1. L12 AlPt3, -0.75% uniaxial strain parallel to [111]: MACE-MPA-0 (machine-learned potential) (remark: without LO-TO splitting) highest optical phonon frequency at Γ 197 1/cm
2. NbKS2 (No. 187): LDA atomic volume 19 Å³/atom; vs observed: NbKS2 (P63/mmc): volume = 19.65 Å³/atom (diffraction)
3. oxygen (No. 136), under 4.5 GPa pressure: HSE06+D3 (remark: without LO-TO splitting) highest optical phonon frequency at Γ 1757 1/cm
4. Au2P2TeSe3 (No. 1): PBEsol+D3(BJ) average DOS within approximately ±0.2 eV of the Fermi level 0.193 states/eV per atom
5. KLiTa2O6 (Fm-3m): BLYP relative permittivity ε_r (electronic contribution, averaged over directions) 5.254, polarization-averaged long-wavelength refractive index 2.292, double refraction (n_e − n_o) 0.000
6. Mg2K2PSb (No. 99): HSE06 calculated minimum vertical band gap 1.845 eV
7. SnLaAl (No. 139): HSE06 (remark: doubtful: the average over energy may be far from the value at the Fermi level itself, and can even change the other way) average DOS within approximately ±0.2 eV of the Fermi level 0.477 states/eV per atom
8. Ga2GeTe (I-42d): BEEF-vdW formation energy per atom -0.2 eV atom⁻¹
9. MgCsAs (No. 129): BEEF-vdW formation energy per atom -0.7 eV atom⁻¹
10. LiNa3Se2 (No. 115): r2SCAN formation energy per atom -1.3 eV atom⁻¹
11. SrPdO3 (C2/m), +2% biaxial strain in the (010) plane: r2SCAN lattice constant a 9.867 angstrom, unit cell dimension b 5.364 angstrom, cell length c 5.442 angstrom, mass density 5.764 g/cm³, nearest-neighbor distance averaged over all atoms 2.126 angstrom, min. Pd–1NN distance 2.001 angstrom
12. Nb2GaAlO8 (No. 8): r2SCAN average first-shell bond length around the Nb site 1.932 angstrom